First-principles data

PbAl2ZrO6 in P4/mmm
functional: DFT (PBEsol)
orientationally averaged effective hole mass (harmonic average): 0.458 m₀

ordered Mg0.5Zn0.5O in P3m1, +1% biaxial strain in the (0001) plane, other dimensions held
functional: DFT (PBE)
average electron effective mass: 0.25 m₀

Zr5Ge3 in P63/mcm, +3% uniaxial strain along [0001]
functional: DFT (PBE)
average volume per atom: 20.6 Å^3/atom

Ba2ZrPbO6 in Fm-3m, +1.5% biaxial strain in the (111) plane, other dimensions held
functional: r2SCAN meta-GGA
average electron effective mass: 0.37 m₀

ordered ZnS0.8Se0.2 in R3m
functional: DFT-LDA
remark: doubtful: it includes the strain energy of another functional's geometry
formation energy from the elements: -0.88 eV/atom

GaS, sheet, +1.5% uniaxial strain in its plane, at right angles to a shortest lattice vector, other dimensions held
functional: DFT (PBE)
calculated energy band gap: 2.45 eV

AlBi2FeO6 in R3, on the lattice of ScBi2FeO6
functional: DFT (PBE)
maximum local spin moment: 4.121 Bohr magnetons

Ta2Mo3Co3 in Amm2
functional: DFT (PBE)
electronic DOS in a window of about ±0.2 eV centered on the Fermi energy: 1.265 states/eV per atom

orthorhombic tridymite (silicon dioxide) in C2221, +4.5% uniaxial strain along [010]
functional: DFT (PBEsol)
remark: without LO-TO splitting
top zone-centre optical mode: 1234 1/cm
expt.: unstrained SiO2 (rutile (stishovite), P42/mnm): highest zone-centre phonon 967 cm⁻¹ (Raman scattering)

Ru2PtNi in P2/m, at 3 GPa
functional: DFT (PBE)
unit cell dimension a: 4.585 angstrom
unit-cell parameter b: 2.682 angstrom
c-axis lattice parameter: 4.635 angstrom
mass density: 14.04 g/cm^3
average nearest-neighbor distance ⟨dNN⟩: 2.656 angstrom
shortest Ni–X distance (X in the first shell): 2.656 angstrom

CoCu3 in C2/m
functional: DFT (PBE)
magnetization M: 0.35 μB/atom

NaScMn4As4 in C2/m, +2% biaxial strain in the (010) plane, other dimensions held
functional: DFT (PBEsol)
electronic DOS in a window of about ±0.2 eV centered on the Fermi energy: 0.645 states/eV per atom
spin polarization near the Fermi level: -21.38 %
maximum local spin moment: 1.998 Bohr magnetons
E_strained − E_unstrained: 7.237 meV atom⁻¹
mean biaxial stress (tension positive): 3.513 GPa

ScAl5N6 in C2/m
functional: PET-OMat-S+D3(BJ) (machine-learned potential)
B0: 266 GPa

AuIn3 in Immm, on the lattice of CuIn3
functional: DFT-LDA
electronic DOS in a window of about ±0.2 eV centered on the Fermi energy: 0.346 states/eV per atom

t-hafnium dioxide
functional: PW91
remark: without LO-TO splitting
top zone-centre optical mode: 654 1/cm
expt.: HfO2 (monoclinic, P21/c): highest zone-centre phonon 774 cm⁻¹ (highest Raman-active mode, Raman spectroscopy)

LaBiTe3 in Cmcm
functional: MACE-MPA-0 (machine-learned potential)
average volume per atom: 35.1 Å^3/atom

gallium(III) arsenide (GaAs), +2% biaxial strain in the (001) plane
functional: DFT (PBE)
average volume per atom: 24.5 Å^3/atom
expt.: unstrained GaAs (F-43m): volume 22.59 Å³/atom (diffraction)

Lu4NiP in P4/mcc
functional: DFT (PBE)
average volume per atom: 22.3 Å^3/atom

MnFe2CoB2 in Cm, -1.6% biaxial strain in the (001) plane
functional: SevenNet-0 (machine-learned potential)
average volume per atom: 8.7 Å^3/atom

InGa4YN6 in P3m1, -1% biaxial strain in the (0001) plane
functional: DFT (PBEsol)
orientationally averaged effective hole mass (harmonic average): 0.600 m₀
E_strained − E_unstrained: 2.518 meV atom⁻¹
mean biaxial stress (tension positive): -3.091 GPa

platinum (Pt)
functional: GFN1-xTB (tight binding)
c11: 194.6 GPa
c12: 193.6 GPa
c44: -32.93 GPa
expt.: C11 347 GPa (cubic, single crystal, 298 K), C12 245.8 GPa (single crystal, 300 K, inelastic X-ray scattering), C44 76.5 GPa (single crystal, 300 K)

Fe3V2O8 in Cmce
functional: PBE+U
average volume per atom: 12.0 Å^3/atom

TlGeI3 in P21/m
functional: DFT (PBE)
average electron effective mass: 0.37 m₀

GaAlNP in P3m1, -2% biaxial strain in the (10-10) plane
functional: DFT (PBEsol)
remark: without LO-TO splitting
top zone-centre optical mode: 692 1/cm